Compound; Space group; Case; Functional; Remark; Result; expt.
I3PbTl; R-3; -; LDA; doubtful: it includes the strain energy of another functional's geometry; E_form -0.85 eV atom⁻¹; -
rock-salt OSr; -; -; AM05; -; mean atomic volume 17.1 A^3/atom; volume = 17.01 Å³/atom (diffraction)
B2NP; I-42d; -; LDA; -; me* 0.34 mₑ; -
AlNbO4; Cmmm; on the lattice of TiNbO4; r2SCAN; -; "average nearest-neighbor distance 1.973 Å; average Al-site bond length (6 nearest neighbors) 1.990 Å"; -
BeSe; P4/nmm; -; HSE06+D3; -; mean atomic volume 18.7 A^3/atom; -
Ag2LiNbS3Se; Cm; -; optB88-vdW; -; me* 1.27 mₑ; -
Ba2LuVO6; Fm-3m; -; LDA; -; E_form -3.28 eV atom⁻¹; -
AsSCl; P21/m; -; LDA; -; mean atomic volume 21.5 A^3/atom; -
Br4Li2Mg; Cmmm; -; vdW-DF3-opt1; -; calculated band gap Eg 4.52 eV; -
Cu3Ni4; R3; -; vdW-DF-cx; doubtful: it includes the strain energy of another functional's geometry; E_form 0.02 eV atom⁻¹; -
As5Ga5InSb; P3m1; -; r²SCAN+SOC; -; mean atomic volume 24.7 A^3/atom; -
ordered PbCdS1.5Se0.5; R-3m; -; LDA; without LO-TO splitting; highest optical phonon frequency at Γ 245 1/cm; -
F2Fe2OPb2S2; I4/mmm; (001) biaxial strain, ε = -1%; HISS; -; mean atomic volume 16.5 A^3/atom; -
Al2SSe2; C2/m; -; PBEsol; -; Debye temperature from elastic wave velocities 379.0 K; -
Ba4Zn; I4/m; -; r2SCAN; -; density of states within about 0.2 eV of the Fermi energy 1.140 states/eV per atom; -
BiGaS2; P2/c; lattice parameters set to AlBiS2 values; PBEsol; -; density of states within about 0.2 eV of the Fermi energy 0.124 states/eV per atom; -